{"compound": "Cu2CdSiSe2S2", "space_group": "C2", "method": "r²SCAN", "crystal density [g/cm^3]": 4.93, "ΔE vs. competing phases [meV/atom]": 12, "cohesive energy [eV atom⁻¹]": 3.61}
{"compound": "Hf6BC5", "space_group": "C2/m, monoclinic", "method": "r²SCAN", "bulk elastic modulus [GPa]": 231}
{"compound": "AgCuHgZnBr6", "space_group": "C2, monoclinic", "method": "r2SCAN+rVV10", "crystal density [g/cm^3]": 5.34, "ΔE vs. competing phases [meV/atom]": 37, "cohesive energy [eV atom⁻¹]": 2.45}
{"compound": "Sr2ScVO6", "space_group": "Fm-3m, cubic", "method": "r2SCAN+rVV10", "total magnetic moment per atom [Bohr magnetons per atom]": 0.00}
{"compound": "(0001) CdI surface", "space_group": "P-3m1, trigonal", "method": "r2SCAN+rVV10", "γ_surf [J/m2]": 0.10}
{"compound": "BaMnSnBi", "space_group": "I4/mmm", "method": "r2SCAN+rVV10", "total magnetic moment per atom [Bohr magnetons per atom]": 0.00}
{"compound": "LuHf2Be2Ge2", "space_group": "Immm, orthorhombic", "method": "r²SCAN", "average volume per atom [Å3/atom]": 16.6}
{"compound": "(0001) Cs4PrDy2BiSeS7 surface", "space_group": "P3m1, trigonal", "method": "r²SCAN", "remark": "may be polar", "γ_surf [J/m2]": 1.08}
{"compound": "MgAu2O3", "space_group": "P6_322, hexagonal", "method": "r²SCAN", "total magnetic moment per atom [Bohr magnetons per atom]": 0.00}
{"compound": "AlSi8S", "space_group": "P-3m1, trigonal", "method": "HSE06+D3", "average volume per atom [Å3/atom]": 19.9}
{"compound": "zircon-type LuPO4", "space_group": "I4_1/amd, tetragonal", "method": "G0W0 with spin-orbit coupling", "calculated energy gap [eV]": 9.22, "measured": "optical gap 8.6 eV (host exciton creation energy)"}
{"compound": "Ca3ZnAl2Si3", "space_group": "P-62m, hexagonal", "system": "spin-orbit: if heavy", "method": "r2SCAN with the coupling to phonons", "r2SCAN electronic specific heat coefficient γ, including any spin-orbit correction [mJ/(mol K²)]": 9.40}